Computed values

Compound, Symmetry, Case, Functional, Remark, Result, experiment
Pd2AuCuSn4, "P-31m, #162", -, vdW-DF3-opt2, -, DOS near E_F (about ±0.4 eV) 0.388 states/eV per atom, -
Sn4PbSi3, "Amm2, #38", -, LDA, doubtful: it includes the strain energy of another functional's geometry, formation energy 0.20 eV/atom, -
Xe, "Im-3m, #229", -, HSEsol, doubtful, hole effective mass m_h* harmonically averaged over directions 2.019 m_e, -
ScTi4Al5, "P4/mmm, #123", -, PBEsol+DMFT, -, long-time d-shell moment in the paramagnet (maximum over sites) 0.294 Bohr magnetons; largest instantaneous d-shell moment m_inst 1.660 Bohr magnetons; m*/m_band 1.230, -
ordered Mg0.5Cd0.5BeSe2, "P3m1, #156", -, r2SCAN, -, calculated lowest direct band-gap energy E_dir 2.090 eV, -
ordered Mg0.25Cd0.75S0.5Se0.5, "R3m, #160", -, r2SCAN, -, formation energy -0.96 eV/atom, -
Hf4MnFe3, "P4/mmm, #123", -, HSE06, -, volume 15.6 Å³/atom, -
Hf3PtS2Se6, "P2/m, #10", uniaxial strain ε = +0.5% along [010], HSE06+D3, -, unit-cell edge length a 6.294 angstrom; unit-cell parameter b 3.699 angstrom; unit-cell parameter c 12.37 angstrom; ρ 7.318 g/cm³; mean nearest-neighbour (NN) spacing 2.562 angstrom; shortest Pt–X distance (X in the first shell) 2.417 angstrom, -
FeNi5, "P4/mmm, #123", -, LDA, -, DOS near E_F (about ±0.2 eV) 1.371 states/eV per atom; spin polarisation near the Fermi level -66.60 %; largest atomic spin magnetic moment 2.375 Bohr magnetons, -
ordered CaHf0.5Ti0.5O3, "I4/m, #87", "under uniaxial strain of +2.4% in the [100] direction, other dimensions fixed", r2SCAN, -, strain energy per atom 5.514 meV atom⁻¹; σ_uniaxial (tensile > 0) 6.413 GPa, -
ordered Hg0.25Cd0.75S0.25Te0.75, "R3m, #160", -, Stillinger-Weber (force field), -, volume 31.4 Å³/atom, -
Cs2RbTaOF5, I4mm, -, r2SCAN, "doubtful: a missing or small moment may come from starting with too little spin, or none", formation energy -3.01 eV/atom, -
AlNbO4, "P21212, #18", -, PBEsol, -, static k value 47.4, "AlNbO4 (C2/m): static permittivity 12 (ceramic, microwave frequency)"
NbV2S2Se4, "P3m1, #156", spin-restricted, LDA, "doubtful: the average over energy may be far from the value at the Fermi level itself, and can even change the other way", DOS near E_F (about ±0.4 eV) 0.780 states/eV per atom, -
ScWO4, "Cmmm, #65", -, HSE06, -, Debye temperature from elastic wave velocities 555.1 K, -
V2TiWS8, "Pmm2, #25", -, r²SCAN+D3(BJ), -, formation energy -1.13 eV/atom, -
Hf4BC3, "Pm-3m, #221", "under uniaxial strain of +2.4% in the [111] direction, other dimensions fixed", BLYP, -, DOS near E_F (about ±0.2 eV) 0.282 states/eV per atom; strain energy per atom 9.024 meV atom⁻¹; σ_uniaxial (tensile > 0) 9.017 GPa, -
MgAgZn2Se4, "Ama2, #40", -, PBEsol, -, DOS near E_F (about ±0.4 eV) 0.380 states/eV per atom; G_VRH 13.82 GPa; Hill Young's modulus E_H 38.40 GPa; Poisson's ratio (Voigt–Reuss–Hill average) 0.389; polycrystalline longitudinal sound velocity 3.898 km/s; v_t (polycrystal) 1.660 km/s, -
cyclohexasulfur (S), -, -, LDA (VWN), -, calculated band gap 2.08 eV, "S (orthorhombic, Fddd): band gap 2.6 eV"
ordered Mo2.5W0.5Ru2, "P4/mmm, #123", -, LDA, doubtful: it includes the strain energy of another functional's geometry, formation energy 0.27 eV/atom, -
powellite (CaMoO4), -, -, HSE06, -, calculated band gap 4.86 eV, "band gap 3.87 eV (powder, optical band gap)"
LaSO, Cmce, -, PBEsol, -, formation energy -2.73 eV/atom, -
PbMg2SeTe2, "Cm, #8", -, OFR2, -, electron band mass 0.64 m_e, -
InAl3N4, Pm, +1% biaxial strain in the (001) plane, PBEsol, -, static k value 9.7, -